According to DFT-r2SCAN, Sn2Ge3Si3 [Cm] (-2.4% uniaxial strain along [100]) has a density of states within about 0.4 eV of the Fermi level of 0.042 states/eV per atom.

At the r2SCAN+rVV10 level, Fe3Co4Ni2Si3 [P-3m1] shows a density of states within about 0.4 eV of the Fermi level of 0.505 states/eV per atom, a spin polarisation near the Fermi level of -36.90 % and a largest spin moment on one atom of 3.069 μB.

At the DFT (LDA) level, Hf3Mo3C2N4 [P3m1] ((11-20) biaxial strain, ε = -0.75%) shows a density of states within about 0.4 eV of the Fermi level of 0.403 states/eV per atom, an energy relative to the unstrained cell of 2.613 meV/atom and a mean in-plane stress, positive in tension of -5.134 GPa.

At the vdW-DF-C09 level, Al3S4 [Fd-3m] (strained +2.25% in shear between [001] and [110]) shows a density of states within about 0.4 eV of the Fermi level of 0.233 states/eV per atom, an energy relative to the unstrained cell of 0.811 meV/atom and a shear stress of 0.595 GPa.

According to TPSS, K3TaBi2O9 [P4/mmm] (constrained to the K3TaNb2O9 lattice) (remark: doubtful) has a density of states within about 0.4 eV of the Fermi level of 0.083 states/eV per atom.

According to LAK, chromium ditelluride (CrTe2) [Pa-3] (ferromagnetically ordered) has a density of states within about 0.4 eV of the Fermi level of 0.510 states/eV per atom, a spin polarisation near the Fermi level of 64.81 % and a largest spin moment on one atom of 3.800 μB.

At the DFT-r2SCAN level, Ti2CN [P-3m1] shows a density of states within about 0.4 eV of the Fermi level of 0.276 states/eV per atom.

At the SCAN level, PbSi5Ge6 [P3m1] shows a density of states within about 0.4 eV of the Fermi level of 0.113 states/eV per atom.

According to DFT-r2SCAN, pyrite copper disulphide (-1% strain applied along the [111] axis) has a density of states within about 0.4 eV of the Fermi level of 0.497 states/eV per atom, an energy relative to the unstrained cell of 0.708 meV/atom and a uniaxial stress, positive in tension of -1.289 GPa.

At the DFT-r2SCAN level, Ti2NbAlC2 [P3m1] shows a density of states within about 0.4 eV of the Fermi level of 0.311 states/eV per atom.

At the DFT-PBE level, FePtAuNi [Pmmm] shows a density of states within about 0.4 eV of the Fermi level of 0.988 states/eV per atom and a largest spin moment on one atom of 3.196 μB.

At the r2SCAN+D3(BJ) level, orthorhombic silver difluoride ((001) biaxial strain, ε = +3%) shows a density of states within about 0.4 eV of the Fermi level of 0.461 states/eV per atom, an energy relative to the unstrained cell of 9.013 meV/atom and a mean in-plane stress, positive in tension of 3.955 GPa.

At the DFT-PBE level, MoFeCo2P2 [P-62m] shows a density of states within about 0.4 eV of the Fermi level of 0.753 states/eV per atom, a spin polarisation near the Fermi level of -20.07 % and a largest spin moment on one atom of 1.818 μB.

At the DFT (LDA) level, eta′-Cu6Sn5 ((001) biaxial strain, ε = +1%) shows a density of states within about 0.4 eV of the Fermi level of 0.334 states/eV per atom.

At the DFT-r2SCAN level, YCo3 [R-3m] ((0001) biaxial strain, ε = -2.4%) shows a density of states within about 0.4 eV of the Fermi level of 1.012 states/eV per atom, a spin polarisation near the Fermi level of -64.61 % and a largest spin moment on one atom of 1.595 μB. As measured, unstrained YCo3 (R-3m) has an ordered moment of 0.55 μB (single crystal, for Co, polarised neutron diffraction).

At the rSCAN level, Nb2VN3 [P-6m2] ((0001) biaxial strain, ε = +3.6%) shows a density of states within about 0.4 eV of the Fermi level of 0.221 states/eV per atom.

At the PBE+D3(BJ) level, MoReSn2S8 [P3m1] shows a density of states within about 0.4 eV of the Fermi level of 0.220 states/eV per atom.

According to DFT-r2SCAN, Ti3Nb3Al2C4 [P3m1] has a density of states within about 0.4 eV of the Fermi level of 0.342 states/eV per atom.

At the DFT-PBE level, Sn5SbAs6 [Cm] ((100)-plane biaxial strain: +1%, cell clamped out of plane) shows a density of states within about 0.4 eV of the Fermi level of 0.403 states/eV per atom, an energy relative to the unstrained cell of 1.544 meV/atom and a mean in-plane stress, positive in tension of 0.879 GPa.

At the DFT-PBE level, Al6S7 [P2_1/m] (P = 6 GPa) shows a density of states within about 0.4 eV of the Fermi level of 0.110 states/eV per atom.

According to PBEsol+U, HfWNb2O8 [Cmm2] (constrained to the HfWTi2O8 lattice) has a density of states within about 0.4 eV of the Fermi level of 0.400 states/eV per atom.

At the AM05 level, TaSiC2 [P3m1] ((0001) biaxial strain, ε = +1.2%) shows a density of states within about 0.4 eV of the Fermi level of 0.277 states/eV per atom.

At the PBE+D3(BJ) level, AlPN2 [P3m1] shows a density of states within about 0.4 eV of the Fermi level of 0.163 states/eV per atom.

According to DFT-PBE, RuCo2NiSi8 [C2/m] (remark: doubtful: the average over energy may be far from the value at the Fermi level itself, and can even change the other way) has a density of states within about 0.4 eV of the Fermi level of 0.373 states/eV per atom.